Computed values

[LDA] cubic Si (space group Ia-3), (001) in-plane biaxial strain of +3%, no out-of-plane cell relaxation: lowest optical-branch frequency at the BZ center (negative for an imaginary mode) = 163.2 cm⁻¹
[SCAN] cubic YAg₃B (space group Pm-3m): cell volume per atom = 17 Å³ per atom
[PBEsol] orthorhombic Ta₂O₅ (space group Cmmm), under uniaxial strain of +1% in the [010] direction: E(ε) − E(0) = 1.227 meV/atom, σ (uniaxial, tension positive) = 2.844 GPa
[MACE-MPA-0 (machine-learned potential)] cubic Ba₂TaTiO₆ (space group Fm-3m): formation energy per atom = -3.2 eV per atom
[PBE] WMoO6 (space group Cmm2): a-axis lattice constant = 10.80 Å, b lattice parameter = 10.83 Å, lattice constant c = 3.945 Å, crystal density = 5.409 g/cm^3, nearest-neighbor distance averaged over all atoms = 1.784 Å
[PBE] tetragonal ordered Ge₀.₅Si₀.₅S₂ (space group I-4): lowest optical-branch frequency at the BZ center (negative for an imaginary mode) = 99.52 cm⁻¹, direction-averaged optical dielectric constant = 5.478, static refractive index n(0) averaged over directions = 2.341, double refraction (ne − no) = 0.062
[PBEsol] tetragonal La₂WO₆ (space group I-42m), (001) in-plane biaxial strain of +2%, no out-of-plane cell relaxation: nearest-neighbor distance averaged over all atoms = 2.082 Å, shortest bond length from W to its first coordination sphere = 1.793 Å, longest W–X distance (X = first-shell neighbor) = 1.793 Å
[PBE] HfTi2IrSi4 (space group Pm), -3% biaxial strain in the (001) plane: calculated Eg = 0.0 eV
[LDA] Mo4Te7S (space group Cm): effective mass of electrons = 0.60 m₀
[PET-OMat-S (machine-learned potential)] trigonal In₅AlP₆ (space group P3m1) (remark: without LO-TO splitting): highest optical phonon frequency at Γ = 423 cm⁻¹
[MACE-MPA-0 (machine-learned potential)] tetragonal Pb₂NbRuO₆ (space group P4/mmm), -1.5% (001) biaxial strain: cell volume per atom = 13 Å³ per atom
[PBE] kesterite Cu₂ZnGeSe₄, -2.25% (001) biaxial strain (remark: doubtful: the gap is so narrow that the bands may be crossed or inverted): calculated smallest direct gap = 0.115 eV; vs experiment: unstrained Cu2ZnGeSe4 (I-4): band gap = 1.38 eV (powder, diffuse reflectance)